We ran LAK on NbMoSSe3 (P3m1, No. 156) and found that its electronic DOS in a window of about ±0.2 eV centered on the Fermi energy is 0.437 states/eV per atom.
When Sr4TeSI2 (P2/m, No. 10) is calculated with optB88-vdW, the electronic DOS in a window of about ±0.2 eV centered on the Fermi energy is 0.599 states/eV per atom.
When CuSiSO2 (Pmc21, No. 26) (at p = 4 GPa) is calculated with r2SCAN+rVV10, the electronic DOS in a window of about ±0.2 eV centered on the Fermi energy is 0.289 states/eV per atom and the spin polarization near E_F is -71.23 %.
We ran LDA on Ni3AuSn2 (P6/mmm, No. 191) (in the unit cell of Ni3InSn2) and found that its electronic DOS in a window of about ±0.2 eV centered on the Fermi energy is 0.603 states/eV per atom and its largest single-site spin moment (m_max) is 0.000 μ_B.
When molybdenum phosphide (P-6m2, No. 187) (biaxially strained by -2% in the (11-20) plane) is calculated with BLYP, the electronic DOS in a window of about ±0.2 eV centered on the Fermi energy is 0.474 states/eV per atom, the avg. Fermi velocity v_F is 5.257 10⁵ m/s, the polarization-averaged intraband plasma energy is 5.109 eV, the direction-averaged ρλ is 11.30 10⁻¹⁶ Ω m², the strain energy is 15.91 meV/atom and the mean biaxial stress (tension positive) is -8.329 GPa.
We ran PBEsol+SOC on Sc3RhZn2 (P4/mmm) (on the lattice of Y3RhZn2) and found that its electronic DOS in a window of about ±0.2 eV centered on the Fermi energy is 0.830 states/eV per atom.
When Heusler Co2FeSi is calculated with r2SCAN+SOC, the electronic DOS in a window of about ±0.2 eV centered on the Fermi energy is 0.207 states/eV per atom, the largest single-site spin moment (m_max) is 3.092 μ_B and the max. abs. orbital moment on a single atom is 0.038 μ_B. Experiment gives it an ordered moment of 2.6 μB (L2_1 full Heusler, for Fe, 300 K, XMCD at L2).
We ran PBEsol on CaLaCu (Cmcm) and found that its electronic DOS in a window of about ±0.2 eV centered on the Fermi energy is 1.063 states/eV per atom.